Li2MgH4 (Pbam), (010) surface by r2SCAN+rVV10 → IP 5.95 eV
CsGaS2-mC16 (C2/c), (010) surface by r2SCAN meta-GGA → IP 4.92 eV
Ca2Ta2O7 (C2/m), (110) surface by r2SCAN meta-GGA → IP 6.83 eV
Hg2BeTe3 (Cmc21), (100) surface by r2SCAN meta-GGA → IP 5.22 eV
(110) chalcopyrite CuInS2 surface (I-42d, #122) by r2SCAN+rVV10 → IP 5.22 eV [measured: CuInS2 (I-42d): ionisation energy 5.05 eV]
(11-20) Cs2Ba(TeO3)2 surface (R-3m, #166) by r2SCAN meta-GGA → IP 5.38 eV
(010) CaCu2O2 surface (Pnma, #62) by r2SCAN meta-GGA → IP 4.03 eV
(111) Cs2AgYBr6 surface (Fm-3m, #225) by r2SCAN meta-GGA → IP 6.26 eV
(100) CsUNbO6 surface (P21/c, #14) by r2SCAN meta-GGA → IP 5.02 eV
(001) InSbSe surface (Pnma, #62) by r2SCAN+rVV10 → IP 5.63 eV
(30-1) ordered MgSiSb1.5P0.5 surface (C2, #5) by r2SCAN meta-GGA → IP 5.06 eV
(0001) K2Pb2Ge2O7 surface (P-3, #147) by r2SCAN+rVV10 → IP 4.84 eV
(110) double perovskite K2NaGaF6 surface by r2SCAN meta-GGA → IP 8.09 eV
(0001) ilmenite-type MgGeO3 surface by r2SCAN+rVV10 → IP 5.83 eV
(010) CuCd2GaS4 surface (Cm, #8) by r2SCAN meta-GGA → IP 5.16 eV
RbCO2N4 (C2/c), (11-3) surface by r2SCAN meta-GGA → IP 5.31 eV
(111) cubic SnO2 surface (Pa-3, #205) by r2SCAN meta-GGA → IP 8.02 eV [measured: SnO2 (rutile, P42/mnm): ionisation energy 8.5 eV]
(10-14) YSc(BO3)2 surface (R-3, #148) by r2SCAN meta-GGA → IP 6.65 eV
Sc4In2O9 (P-3c1), (01-12) surface by r2SCAN meta-GGA → IP 5.81 eV
InAl2N3 (Cmc21), (010) surface by r2SCAN+rVV10 → IP 5.59 eV
(10-10) wurtzite SiC surface by r2SCAN meta-GGA → IP 5.75 eV [measured: SiC (phase not stated): ionisation energy 6.46 eV (p-type; sum of electron affinity and band gap)]
(010) MgTeO4 surface (P2/c, #13) by r2SCAN meta-GGA → IP 7.64 eV
(011) NiC2O4 surface (P21/c, #14) by r2SCAN+U → IP 7.50 eV
(100) Ti3GeO8 surface (Cmmm, #65) by r2SCAN meta-GGA → IP 7.81 eV